karrooite (MgTi2O5) [Cmcm] by HSE06 hybrid DFT => theoretical minimum direct energy gap 4.54 eV; vs measured: band gap 3.4 eV (pseudobrookite)
Cs4NaBiSe [R3m] by HSE06 hybrid DFT => theoretical minimum direct energy gap 0.53 eV, volumetric mass density 3.56 g/cm3, formation energy ΔEcp relative to the most competing phases 82 meV per atom
NaAgO2 [Pnma] by r2SCAN meta-GGA => theoretical minimum direct energy gap 1.64 eV
Rb3Pd2CuTe2 (rubidium palladium copper telluride) [C2/m] by HSE06 hybrid DFT => theoretical minimum direct energy gap 1.21 eV
KCdF3 [P4/mbm] by HSE06 hybrid DFT => theoretical minimum direct energy gap 5.34 eV
arsenic sulfoiodide (AsSI) [P21/c] by HSE06 hybrid DFT => theoretical minimum direct energy gap 2.73 eV
PrOF [R-3m] by HSE06 hybrid DFT (remark: 4f levels left out) => theoretical minimum direct energy gap 5.94 eV
samarium tantalate (SmTaO4) [P21/c] by HSE06 hybrid DFT (remark: 4f levels left out) => theoretical minimum direct energy gap 5.44 eV; vs measured: SmTaO4 (C2/c): optical gap 3.68 eV (diffuse reflectance)
ordered BiOI0.5Cl0.5 [P4mm] by HSE06 hybrid DFT => theoretical minimum direct energy gap 2.87 eV
Rb2ZnH4 (rubidium zinc hydride) [Pnma] by HSE06 hybrid DFT => theoretical minimum direct energy gap 5.23 eV
Ba2(BH4)As [R3m] by HSE06 hybrid DFT => theoretical minimum direct energy gap 1.63 eV
hexagonal barium zirconium selenide by HSE06 hybrid DFT => theoretical minimum direct energy gap 0.07 eV
PdSiSe [P213] by HSE06 hybrid DFT => theoretical minimum direct energy gap 1.11 eV
cesium orthovanadate (Cs3VO4) [I-43m] by HSE06 hybrid DFT => theoretical minimum direct energy gap 5.62 eV
3R-copper gallium oxide by HSE06 hybrid DFT => theoretical minimum direct energy gap 3.82 eV; vs measured: CuGaO2 (Pna21): band gap 1.47 eV (powder, diffuse reflectance absorption edge)
Na2ReNCl4 [P4mm] by rev-vdW-DF2 => theoretical minimum direct energy gap 0.50 eV